Computed values

SevenNet-0 (machine-learned potential) predicts that cubic ZnSc2N2F2 in F-43m has an atomic volume of 13.8 Å³/atom.
r2SCAN+rVV10 gives a Pb_Pt center (next to 5 Ge, 4 Ni and 1 Si) in monoclinic Pt2Ni2SiGe3 in Pm (site fraction 1/8) a D(E) averaged from about 0.4 eV below to about 0.4 eV above EF of 0.377 states/eV per atom.
HSE06@PBE predicts that a C_N center (site 1 of 2) in β-Si3N4 (site fraction 1/16) has a calculated width of the largest electronic gap close to EF of 2.497 eV, a calculated occupied-unoccupied gap of 1.677 eV, a net spin magnetic moment per cell of 1 μ_B and a maximum local spin moment of 0.227 μ_B. Experimentally, undoped Si3N4 (amorphous) has a band gap of 5.0 eV (stoichiometric).
PBE predicts that a N_C center in orthorhombic CrCTe in Pmn21 (dopant: N, 12.5%) has a D(E) averaged from about 0.4 eV below to about 0.4 eV above EF of 0.419 states/eV per atom, a spin polarisation near the Fermi level of 52.64 %, a net spin magnetic moment per cell of 18.45 μ_B and a maximum local spin moment of 2.222 μ_B.
PBEsol predicts that monoclinic ordered Hf0.5Ti0.5O2 in P2/c has an atomic volume of 12.6 Å³/atom.
HSE06@PBE predicts that monoclinic AsPS3 in P21/c has a calculated lowest direct band-gap energy E_dir of 2.870 eV.
r2SCAN+rVV10 predicts that tetrataenite (NiFe) (remark: doubtful: it includes the strain energy of another functional's geometry) has a formation energy of -0.10 eV/atom.
PBEsol predicts that rock-salt RbF has an atomic volume of 22.1 Å³/atom. When it is measured, the volume is 22.43 Å³/atom (diffraction).